{"formula": "Li2TaNbO6", "sg": "R-3, no. 148", "case": "strained +2.25% in shear between [11-20] and [1-100]", "xc": "HSE06@PBE", "remark": "doubtful: the k-points may have missed a band edge, or a crossing of bands", "calculated band-gap energy [eV]": 4.71}
{"formula": "ZrSn2Si3O12", "sg": "P1, no. 1", "case": "lattice parameters set to ZrTi2Si3O12 values", "xc": "PBE", "calculated band-gap energy [eV]": 3.12}
{"formula": "GaAlO3", "sg": "Cm, no. 8", "xc": "HSE06@PBE", "calculated band-gap energy [eV]": 4.76, "experiment": "GaAlO3 (alloy, R-3c): band gap = 6.45 eV (film, XPS energy-loss onset)"}
{"formula": "InCuNiSn", "sg": "Pmn21, no. 31", "case": "lattice parameters set to AgCuNiSn values", "xc": "rev-vdW-DF2", "calculated band-gap energy [eV]": 0.00}